Computed values

[PBE] Pd11Fe4Mn in Cm: magnetic moment = 1.2 μB/atom
[MS2] orthorhombic magnesium silicon nitride in Pna21: calculated smallest direct gap = 4.883 eV [experiment: MgSiN2 (Pna21): smallest direct gap = 6.35 eV (film, optical transmittance)]
[PBEsol] GaAuSeTe in Cc: density = 7.356 g/cm³, mean distance to the nearest neighbour = 2.527 Å, lattice constant a = 8.541 Å, lattice constant b = 8.509 Å, lattice constant c = 7.202 Å, β of the conventional cell = 125.3 °
[PBE] Rb2SnF6 in P-3m1: shear modulus (Hill average) = 9.60 GPa, Young's modulus (Hill average) = 25.14 GPa, elastic constant C11 = 41.32 GPa, elastic constant C12 = 16.43 GPa, elastic constant C13 = 13.43 GPa
[LDA] SnPt2YP in P4/nmm (remark: doubtful: it includes the strain energy of another functional's geometry): formation energy = -0.9 eV/atom
[PBE] TeSe5 in C2: longest distance from Se to its first shell of neighbours = 2.635 Å
[mBJ] Y3AlO6 in R3, -1.2% uniaxial strain along [11-20]: calculated band gap = 6.2 eV
[PBE0@PBE] Al3PAsSb in P3m1, shear strain of +0.75% between the [0001] and [11-20] directions: calculated band gap = 1.8 eV
[PBEsol] FeZnPBr in Pm (remark: doubtful: it includes the strain energy of another functional's geometry): formation energy = -0.1 eV/atom
[PET-OMat-S (machine-learned potential)] Nb4HfC2N3 in R3m, at 8 GPa: volume = 11 Å³/atom
[HSE06@PBE] ordered SnS0.5Se0.5 in Amm2: calculated band gap = 0.9 eV
[PET-MAD-S 1.6 (machine-learned potential)] Ti2PbBaO6 in Fm-3m: volume = 12 Å³/atom
[PET-MAD-S 1.6 (machine-learned potential)] TiPtSe4 in P2/m (remark: doubtful: it includes the strain energy of another functional's geometry): formation energy = -0.8 eV/atom
[PBE] indium monoarsenide in Pa-3: lattice constant a = 7.542 Å, density = 5.875 g/cm³, mean distance to the nearest neighbour = 2.647 Å [experiment: InAs (cubic, F-43m): density = 5.667 g/cm³ (300 K)]
[vdW-DF-cx] SnNbTe4 in P3m1: calculated band gap = 0.0 eV
[PBE+U] VFeSbO6 in P42nm: largest spin moment on one atom = 4.320 μB
[HSE06] PbMgSSe in R3m: calculated band gap = 1.3 eV
[PBE] TiSe2, sheet: density of states within about 0.2 eV of the Fermi level = 0.274 states/eV per atom
[PBE+D3(BJ)] ordered InTe0.5Se0.5, two-dimensional (2D) nanosheet, ε_biax = +2% in plane: calculated smallest direct gap = 1.183 eV
[MACE-MPA-0 (machine-learned potential)] InScO2Se in P2/m, at 10 GPa: volume = 16 Å³/atom
[PBEsol] SnAuZnLi in F-43m, at 4.5 GPa: volume = 16 Å³/atom
[LAK] Ni2AuInBi in P3m1: calculated band gap = 0.0 eV
[PBE] ordered Ge0.125Si0.875C in P3m1: calculated band gap = 1.9 eV
[SevenNet-0 (machine-learned potential)] Al2GaP3 in P3m1: elastic constant C44 = 26.31 GPa, Poisson's ratio (Hill average) = 0.335, Vickers hardness (empirical estimate) = 4.473 GPa, longitudinal speed of sound in a polycrystal = 6.447 km/s, transverse speed of sound in a polycrystal = 3.210 km/s, elastic Debye temperature = 389.6 K
[PBEsol] ZrSi2N4 in R3m, biaxially strained by +3.6% in the (0001) plane, cell otherwise fixed (remark: doubtful): shortest distance from N to its first shell of neighbours = 1.719 Å
[r²SCAN+SOC] Ge3As4 in P-43m: Poisson's ratio (Hill average) = 0.239, longitudinal speed of sound in a polycrystal = 4.430 km/s, transverse speed of sound in a polycrystal = 2.593 km/s, elastic Debye temperature = 299.7 K
[MACE-MPA-0 (machine-learned potential)] RuCoSi4 in R-3m (remark: doubtful: it relaxed to a cell whose proportions differ from the given one's by over 8%): lowest optical phonon at the zone centre (negative if imaginary) = 85.93 cm⁻¹
[GW (G0W0 from PBE)] ordered AlAs0.5Sb0.5 in P-4m2, under uniaxial strain of -2% in the [110] direction: calculated smallest direct gap = 1.158 eV
[HSE06@PBE] Ag3NaI4 in P-43m, (001)-plane biaxial strain: +1.5%: calculated band gap = 2.8 eV
[PBE] TiZrSrBaO6 in Pmm2, under uniaxial strain of +0.75% in the [001] direction: longest distance from Ba to its first shell of neighbours = 3.053 Å, mean transverse strain = -0.156 %
[PBEsol] Ba2PTaO6 in Fm-3m: calculated smallest direct gap = 1.872 eV
[r²SCAN] HfZr2O6 in P-3m1: hole mass (harmonic mean over directions) = 0.711 m_e